{"compound": "Rb2PdBr4", "space_group": "P4/mmm", "method": "DFT-PBEsol", "shear modulus (Hill average) [GPa]": 6.53, "Young's modulus (Hill average) [GPa]": 16.32, "elastic constant C11 [GPa]": 20.97, "elastic constant C12 [GPa]": 3.91, "elastic constant C13 [GPa]": 7.35}
{"compound": "L12 FeNi3", "space_group": "Pm-3m", "method": "SevenNet-0 (machine-learned potential)", "shear modulus (Hill average) [GPa]": 54.55, "Young's modulus (Hill average) [GPa]": 148.2, "elastic constant C11 [GPa]": 218.6, "elastic constant C12 [GPa]": 152.2, "elastic constant C44 [GPa]": 76.12, "Poisson's ratio (Hill average)": 0.358, "experimental value": "C11 246 GPa (298 K), C12 153.8 GPa (rectangular parallelepiped resonance), C44 124 GPa (298 K)"}
{"compound": "Be2YN2Cl", "space_group": "P-6m2", "method": "SevenNet-l3i5+D3(BJ) (machine-learned potential)", "shear modulus (Hill average) [GPa]": 52.45, "Young's modulus (Hill average) [GPa]": 139.8, "elastic constant C11 [GPa]": 202.3, "elastic constant C12 [GPa]": 131.8, "elastic constant C13 [GPa]": 45.16, "elastic constant C33 [GPa]": 425.8}
{"compound": "MgZnSi2O6", "space_group": "R3", "method": "rigid-ion Morse (force field)", "shear modulus (Hill average) [GPa]": 78.39, "Young's modulus (Hill average) [GPa]": 207.2, "elastic constant C11 [GPa]": 369.4, "elastic constant C12 [GPa]": 160.0, "elastic constant C13 [GPa]": 82.17, "elastic constant C33 [GPa]": 364.0}
{"compound": "WMoN2", "space_group": "P-3m1", "method": "PET-OMat-S (machine-learned potential)", "shear modulus (Hill average) [GPa]": 221.0, "Young's modulus (Hill average) [GPa]": 548.2, "elastic constant C11 [GPa]": 566.6, "elastic constant C12 [GPa]": 225.6, "elastic constant C13 [GPa]": 216.2, "elastic constant C33 [GPa]": 732.6}
{"compound": "PbSiO4", "space_group": "F-43m", "method": "DFT-PBE", "shear modulus (Hill average) [GPa]": 6.20, "Young's modulus (Hill average) [GPa]": 18.14, "elastic constant C11 [GPa]": 88.12, "elastic constant C12 [GPa]": 79.65, "elastic constant C44 [GPa]": 8.00, "Poisson's ratio (Hill average)": 0.463}
{"compound": "L12 Pt3Fe", "method": "SevenNet-0 (machine-learned potential)", "remark": "not the ground state", "shear modulus (Hill average) [GPa]": 56.21, "Young's modulus (Hill average) [GPa]": 157.4, "elastic constant C11 [GPa]": 307.2, "elastic constant C12 [GPa]": 239.8, "elastic constant C44 [GPa]": 79.17, "Poisson's ratio (Hill average)": 0.400}
{"compound": "BaCaSn2O6", "space_group": "Fm-3m", "system": "on the lattice of BaCaTi2O6", "method": "DFT-PBEsol", "shear modulus (Hill average) [GPa]": 127.6, "Young's modulus (Hill average) [GPa]": 330.1, "elastic constant C11 [GPa]": 499.6, "elastic constant C12 [GPa]": 150.3, "elastic constant C44 [GPa]": 103.2}
{"compound": "PtPd3Ge2Si2", "space_group": "Amm2", "method": "MACE-MPA-0 (machine-learned potential)", "shear modulus (Hill average) [GPa]": 47.86, "Young's modulus (Hill average) [GPa]": 128.4, "Poisson's ratio (Hill average)": 0.341, "longitudinal speed of sound in a polycrystal [km/s]": 4.485, "transverse speed of sound in a polycrystal [km/s]": 2.202, "elastic Debye temperature [K]": 298.2}
{"compound": "ZrTiGe2", "space_group": "Pmma", "method": "PET-OMat-S (machine-learned potential)", "shear modulus (Hill average) [GPa]": 39.47, "Young's modulus (Hill average) [GPa]": 105.9, "highest zone-centre vibration of the computed cell [cm⁻¹]": 276.9, "Poisson's ratio (Hill average)": 0.341, "longitudinal speed of sound in a polycrystal [km/s]": 4.981, "transverse speed of sound in a polycrystal [km/s]": 2.445}
{"compound": "GeTiO4", "space_group": "F-43m", "method": "DFT-r2SCAN", "shear modulus (Hill average) [GPa]": 22.60, "Young's modulus (Hill average) [GPa]": 63.49, "elastic constant C11 [GPa]": 129.7, "elastic constant C12 [GPa]": 101.6, "elastic constant C44 [GPa]": 31.13}
{"compound": "pyrite-type OsS2", "method": "DFT-r2SCAN", "shear modulus (Hill average) [GPa]": 151.7, "Young's modulus (Hill average) [GPa]": 366.6, "elastic constant C11 [GPa]": 491.6, "elastic constant C12 [GPa]": 68.69, "elastic constant C44 [GPa]": 121.1, "Poisson's ratio (Hill average)": 0.209}
{"compound": "YInGa2N4", "space_group": "I-4", "method": "PET-OMat-S+D3(BJ) (machine-learned potential)", "shear modulus (Hill average) [GPa]": 50.53, "Young's modulus (Hill average) [GPa]": 135.3, "elastic constant C11 [GPa]": 197.4, "elastic constant C12 [GPa]": 119.1, "elastic constant C13 [GPa]": 121.2, "elastic constant C33 [GPa]": 157.0}
{"compound": "NaAsNF", "space_group": "R3m", "method": "PET-MAD-S 1.6 (machine-learned potential)", "shear modulus (Hill average) [GPa]": 30.00, "Young's modulus (Hill average) [GPa]": 78.75, "elastic constant C11 [GPa]": 128.7, "elastic constant C12 [GPa]": 80.99, "elastic constant C13 [GPa]": 32.17, "elastic constant C33 [GPa]": 102.6}
{"compound": "TaVC2", "space_group": "P4/mmm", "method": "PET-OMAD-S (machine-learned potential)", "shear modulus (Hill average) [GPa]": 168.1, "Young's modulus (Hill average) [GPa]": 424.6, "elastic constant C11 [GPa]": 522.2, "elastic constant C12 [GPa]": 244.6, "elastic constant C13 [GPa]": 128.9, "elastic constant C33 [GPa]": 635.8}
{"compound": "CdHgZnS3", "space_group": "Imm2", "method": "Stillinger-Weber (force field)", "shear modulus (Hill average) [GPa]": 28.12, "Young's modulus (Hill average) [GPa]": 74.62, "Poisson's ratio (Hill average)": 0.327, "longitudinal speed of sound in a polycrystal [km/s]": 4.384, "transverse speed of sound in a polycrystal [km/s]": 2.224, "elastic Debye temperature [K]": 260.6}